Simulation summary

We ran r2SCAN meta-GGA on tetragonal AlInMgS4 (#82) and found that its total magnetic moment per atom is 0.00 μB/atom.
When tetragonal PdLaSi3 (#107) is calculated with linear response in PBEsol, the λe-ph is 0.40. Measurements on it find an electron–phonon coupling constant of 0.51 (polycrystal, by McMillan's formula, from Tc and Debye temperature).